Simulation summary

Crystal	Symmetry	Method	Remark	E_f [eV/atom]	observed
EuF2	Fm-3m, No. 225	r2SCAN+D4	-	-4.12	formation enthalpy -4.105 eV/atom (298 K, Knudsen effusion with gas dissociation energy)
Ba6SbB3S12	P21/c	HSE06+D3	-	-1.65	-
K2SiO3	P21/c	revPBE	it relaxed far from the starting structure	-2.20	K2SiO3 (phase not stated): formation enthalpy -372.5 kcal/mol (298 K)
GdIr2	Fd-3m, No. 227	HSE06	-	-0.81	formation enthalpy -210 kJ/mol (powder, direct synthesis calorimetry)
orthorhombic OsB2	Pmmn	HSEsol	-	-0.28	-
A15 V3Ir	-	BLYP	-	-0.51	-
fergusonite LaNbO4	C2/c	B3LYP	-	-3.48	-
GdPd3	Pm-3m, No. 221	PBE	-	-0.84	formation enthalpy -319 kJ/mol (powder, direct synthesis calorimetry)
Ca4GdO(BO3)3	Cm, No. 8	r2SCANh	-	-3.23	-
Ni3P	I-4	PBE+D3	-	-0.52	formation enthalpy -52.4 kcal/mol (298 K)
RbCuZrS3	Cmcm, No. 63	r2SCAN	-	-1.50	-
KV2O4(IO3)3	Ima2	revPBE	-	-1.03	-
Zn2Mo3O8	P63mc, No. 186	r2SCAN	-	-2.00	-
Cs2In2(Te4O10)(TeO3)2	P-1, No. 2	optB86b-vdW	-	-1.39	-
monoclinic WO2	P21/c	r2SCAN+rVV10	-	-2.14	formation enthalpy -589.6 kJ/mol (298 K, Kubaschewski thermochemical tables)
rock-salt CaO	Fm-3m, No. 225	HSE06+D3	-	-3.20	formation enthalpy -151.9 kcal/mol (cubic)